DFT results

compound	space group	system	method	remark	calculated Eg [eV]	lab value
CsCrF4	#189	-	HSE03	-	4.07	-
NbNO	#12	-	HSE06@PBE	-	2.84	NbNO (P21/c): band gap 2.1 eV (film)
MoSeTe	#164	-	HSE06@PBE	-	0.90	-
YAlF6	#123	-	PBE	-	6.51	-
wurtzite InSb	#186	(11-20) slab, 4.7 Å thick film	LDA	-	1.39	bulk InSb (zincblende, F-43m): band gap 0.18 eV (298 K)
beta-AlH3	-	-	revPBE+D3(BJ)	-	3.38	AlH3 (R-3c): optical gap 3.72 eV (powder, UV-vis diffuse reflectance absorption edge)
monoclinic ZrO2	#14	(001) slab, 5.2 Å thick film	HSE06@PBE	-	5.91	bulk ZrO2 (P21/c): band gap 5.5 eV
C40 CrSi2	P6222	(0001) surface, 6.4 Å film	PBEsol	doubtful	0.00	bulk CrSi2 (C40 hexagonal, P6222): band gap 0.35 eV (indirect)
Y2C electride	R-3m	(11-20) surface, 9.0 Å film	PBE	-	0.00	bulk Y2C (R-3m): band gap 0 eV (metallic, no gap)
SnMgTiTe4	#160	free-standing 2D crystal, 2 layers thick	rev-vdW-DF2	-	0.00	-
RuCuAg	#107	-	PBEsol	-	0.00	-
InGaTe2	-	free-standing 2D crystal	HSE06	-	2.13	-
InAlN2	#122	(110) slab, 6.6 Å thick film	LDA	-	0.97	Al0.5In0.5N (alloy, wurtzite, P63mc): optical gap 2.56 eV (film, sputtered on sapphire, degenerate n-type 10^20-10^21 cm-3, Burstein-Moss shifted)
Hf2TiS6	#12	-	rSCAN	-	0.68	-
baddeleyite TiO2	-	-	HSE06	-	3.80	TiO2 (phase not stated): band gap 3.0 eV (298 K)
TaW2	#164	(10-10) slab, 3.9 Å thick film	revPBE	-	0.00	-
tetragonal BiOBr	P4/nmm	-	LDA	-	2.01	band gap 2.92 eV (experimental value quoted from Springer Materials)
alpha-GaN	-	(10-10) slab, 11.2 Å thick film	HSE06@PBE	-	2.65	bulk GaN (wurtzite, P63mc): band gap 3.42 eV (300 K)
MgZnTe2	#156	-	PBEsol+D3(BJ)	-	1.27	-
Al5In3O12	P1	-	HSE06@PBE	-	4.56	-
NiAs-type LaI	-	(11-20) slab, 9.9 Å thick film	r2SCAN+rVV10	-	0.00	-
LaMnCoGe	#160	-	PW91	-	0.00	-
beta-HgS	F-43m	(110) surface, 4.2 Å film	PBE	-	1.28	HgS (F-43m): optical gap 0.54 eV (film, absorption edge from transmission and reflection)
Ga3InN4	#8	(010) slab, 6.6 Å thick film	PBE	-	1.17	Ga3InN4 (alloy, P63mc): band gap 2.55 eV (film, 105 nm, 295 K, optical transmission)